Simulation summary

Formula; Space group; Case; Method; Remark; Result; expt.
ScBiSb2Se2Te4; Pm; -; optB88-vdW; -; theoretical E_g 0.62 eV; -
cubic GaIn₂NaF₆; Fm3̄m, cubic; -; PET-MAD-S 1.6 (machine-learned potential); -; volume 14.9 Å³ per atom; -
monoclinic Cd₂MgTe₃; Cc, monoclinic; -; WC; -; theoretical minimum direct band gap 1.178 eV; -
orthorhombic ordered Mg₀.₂₅Zn₀.₇₅S; Amm2, orthorhombic; -; DFT-PBEsol; -; E_f -0.96 eV atom⁻¹; -
rhombohedral HfAl₂ZnO₆; R3, rhombohedral; -; DFT-r2SCAN; -; volume 9.7 Å³ per atom; -
orthorhombic Ru₃TaSc₂Si₃; Amm2, orthorhombic; -; LAK; -; volume 15.5 Å³ per atom; -
Y2AlInCl8; P-1; -; DSH; -; theoretical minimum direct band gap 4.242 eV; -
orthorhombic In₃Zn₃Pt₂PdZr₃; Imm2, orthorhombic; -; WC; doubtful: it includes the strain energy of another functional's geometry; E_f -0.54 eV atom⁻¹; -
monoclinic ordered YHf₀.₇₅Zr₀.₂₅P; C2/m, monoclinic; -; DFT-r2SCAN; -; "mass per unit volume 7.401 g/cm^3; ⟨d_NN⟩ 2.852 Å; lattice constant a 5.662 Å; b-axis length 15.49 Å; length of lattice vector c 5.662 Å; ∠(a, c) of the conventional cell 90.44 degrees"; -
rhombohedral SnNa₂TeO₆; R3, rhombohedral; -; r²SCAN+D3(BJ); -; "direction-averaged optical dielectric constant 3.094; polarization-averaged long-wavelength refractive index 1.759; optical anisotropy Δn (n_e − n_o) -0.198"; -
monoclinic ordered In₀.₅Ga₁.₅S₂Te; Cm, monoclinic; -; DFT-r2SCAN; -; "mean nearest-neighbour (NN) distance of gallium for a coordination number of 4 2.390 Å; mean nearest-neighbour (NN) distance of indium for a coordination number of 4 2.574 Å"; -
BaCd2AgGe; I4mm; -; DFT-r2SCAN; -; electrical resistivity at 300 K 20.8 μΩ·cm; -
tetragonal MnFeSrSi₂; I4̄m2, tetragonal; -; DFT-PBEsol; -; total magnetic moment per atom 0.53 μB/atom; -
TaGeSi; Cmmm; -; rev-vdW-DF2; -; volume 15.7 Å³ per atom; -
monoclinic Ti₂ZrY₃N₆; C2/m, monoclinic; -; DFT-r2SCAN; -; volume 12.2 Å³ per atom; -
SrVO2; C2/m; -; DFT-PBEsol; doubtful: the gap is so narrow that the bands may be inverted; electron band mass 0.58 m_0; -
rhombohedral ordered Mg₀.₄Zn₀.₆S₀.₂Se₀.₈; R3m, rhombohedral; -; vdW-DF2; -; electron band mass 0.13 m_0; -
τ-MnAl; P4/mmm; -; AM05; -; frequency of the lowest Γ-point optical mode (negative values denote imaginary frequencies) 306.6 cm-1; -
hexagonal ScCsS₂; P6₃/mmc, hexagonal; -; mTASK; -; theoretical E_g 3.24 eV; -
tetragonal ordered CaSe₀.₇₅Te₀.₂₅; I4/mmm, tetragonal; -; DFT-r2SCAN; -; E_f -2.20 eV atom⁻¹; -
cubic Co₈N; Fm3̄m, cubic; -; DFT-PBEsol; -; E_f 0.00 eV atom⁻¹; -
orthorhombic LaGaO3; Pnma; +1.5% biaxial strain in the (001) plane; DFT-r2SCAN; -; volume 12.0 Å³ per atom; unstrained LaGaO3 (Pnma): volume = 11.78 Å³/atom (diffraction)
tetragonal GeSi₂; I4̄m2, tetragonal; -; PET-MAD-S 1.6 (machine-learned potential); -; "average κ_L at 300 K 77.11 W m⁻¹ K⁻¹; basal-plane (⊥ c) lattice thermal conductivity at T = 300 K 84.93 W m⁻¹ K⁻¹; Tr(κ_L)/3 at 300 K with zero isotopic mass variance 87.64 W m⁻¹ K⁻¹"; -
orthorhombic AlNi₂Pt₂Co₄Si₃; Fmm2, orthorhombic; -; DFT-PBEsol; -; "longitudinal wave speed c_L in a polycrystal 5.470 km s⁻¹; polycrystalline transverse sound velocity 2.561 km s⁻¹; elastic Debye temperature θ_D 365.2 K"; -
orthorhombic Cu₃MgB; Amm2, orthorhombic; -; DFT-PBEsol; -; volume 12.3 Å³ per atom; -
trigonal Rh₃P₃ICl₅; P31m, trigonal; -; rVV10; -; E_f -0.81 eV atom⁻¹; -
monoclinic FeCa₂N₂; C2/m, monoclinic; -; DFT-r2SCAN; not the ground state; theoretical E_g 0.00 eV; -
monoclinic V₂MgO₆; C2/m, monoclinic; -0.8% biaxial strain parallel to (001); DFT-r2SCAN; doubtful: this method may have relaxed the cell to another structure than the given one; static dielectric constant κ 10.9; -
trigonal Sn₂GeSi₉; P3m1, trigonal; uniaxial [0001] strain of +2.4%; DFT-HSE06; -; "DOS near E_F (about ±0.4 eV) 0.079 states/eV per atom; strain-induced change in total energy 7.187 meV/atom; uniaxial stress σ (positive in tension) 4.189 GPa"; -
orthorhombic Cu₂PbO₃; Cmmm, orthorhombic; -; DFT (LDA); -; frequency of the lowest Γ-point optical mode (negative values denote imaginary frequencies) -89.23 cm-1; -
tetragonal Ga₂NAs; P4̄m2, tetragonal; [110], [001] shear strain component = +3%; DFT-r2SCAN; doubtful: the gap is so narrow that the bands may be crossed or inverted; theoretical E_g 0.14 eV; -
orthorhombic TiMg; Cmme, orthorhombic; -; DFT (LDA); -; E_f 0.03 eV atom⁻¹; -